Calculated properties

wurtzite AlN [P63mc]; HSE06@PBE; theoretical smallest direct gap 5.523 eV; vs experimental value: band gap = 6.2 eV (2H, direct)
Pb3Sn2SSe4 [R3m], (11-20) surface, 4.2 Å film; DFT-r2SCAN; theoretical smallest direct gap 1.573 eV
GaBP2(11-20) [P3m1, trigonal], 5.3 Å thick film; HSE06@PBE; theoretical smallest direct gap 1.090 eV
w-InN(10-10), 6.1 Å thick film; HSEsol; theoretical smallest direct gap 1.359 eV; vs experimental value: bulk InN (P63mc): band gap = 0.7 eV (photoluminescence)
ordered Hf0.5Ti0.5O2(100) [I-4m2, tetragonal], 3.9 Å thick film; PBEsol+U; theoretical smallest direct gap 4.073 eV
pyrite-type CdS2(001) [Pa-3, cubic], 12.6 Å thick film; PBE+rVV10L; theoretical smallest direct gap 1.524 eV
InGaAlP3 [Imm2], (010) surface, 7.9 Å film; HSE06@PBE; theoretical smallest direct gap 2.352 eV
Pb6S5Se(10-10) [P-3m1, trigonal], 3.7 Å thick film; HSE06@PBE; theoretical smallest direct gap 1.606 eV